Computed values

1. CaIrO3-type magnesium metagermanate, biaxial ε∥ = +1%, (100) plane: rigid-ion Morse (force field) volume 9.5 Å³/atom [observed: unstrained MgGeO3 (C2/c): volume 10.88 Å³/atom (293 K, diffraction)]
2. cubic TaNi2 in Fd-3m: DFT (LDA) N(E) within ~0.4 eV of EF 1.247 states/eV per atom
3. Rh4TiAl5 in P4/mmm: DFT (PBEsol) electrical resistivity at 300 K 15.9 μΩ·cm
4. hexagonal TiAgAl in P63/mmc: HISS (remark: without LO-TO splitting) highest optical phonon frequency at Γ 312 cm^-1
5. BaSe2 in C2/m: DFT (PBEsol) theoretical density 5.442 g cm⁻³, cell length b 6.131 Å, c lattice constant 5.054 Å, average distance from the Ba site to its 6 nearest neighbors 3.306 Å [observed: BaSe2 (ThC2 type, C2/c): density 4.94 g/cm³ (X-ray diffraction)]
6. Mo2BSn in P63/mmc: PET-OMat-S (machine-learned potential) lowest optical phonon frequency at Γ (imaginary shown as negative) 68.26 cm^-1
7. orthorhombic GeSSe in Pmn21: rVV10 ΔHf -0.18 eV/atom
8. orthorhombic Ni5Pb in Cmmm: hybrid DFT (HSE06) (remark: doubtful: it relaxed to a cell whose proportions differ from the given one's by over 8%) total magnetic moment per atom 0.66 Bohr magnetons per atom
9. Li7TaO6 in R3, +2.4% biaxial strain in the (0001) plane: hybrid DFT (HSE06) calculated Eg^dir 5.832 eV
10. tetragonal Y4ZnSi3 in P4/mmm: DFT (PBEsol) N(E) within ~0.2 eV of EF 0.777 states/eV per atom
11. V2Pd in Fd-3m: hybrid DFT (HSE06) N(E) within ~0.2 eV of EF 0.707 states/eV per atom
12. monoclinic Na2TlInBr4 in P2/m, +3% uniaxial deformation along [100]: DFT (r2SCAN) (remark: without LO-TO splitting) highest optical phonon frequency at Γ 150 cm^-1
13. tetragonal Ta3In in P4/mmm, +0.8% uniaxial deformation along [001]: DFT (r2SCAN) mean transverse strain ε_trans -0.240 %
14. ScAl2Ga2N5 in R3m: DFT (r2SCAN) directional harmonic mean hole mass ⟨1/mh*⟩⁻¹ 0.739 m_e
15. hexagonal NaAlAsH in P63mc, -2% uniaxial deformation along [11-20]: WC strain energy 2.110 meV atom⁻¹, uniaxial stress σ (positive in tension) -1.768 GPa
16. tetragonal Zn2GaPN4 in I-4, biaxial ε∥ = +2%, (001) plane: DFT (r2SCAN) calculated band gap 2.73 eV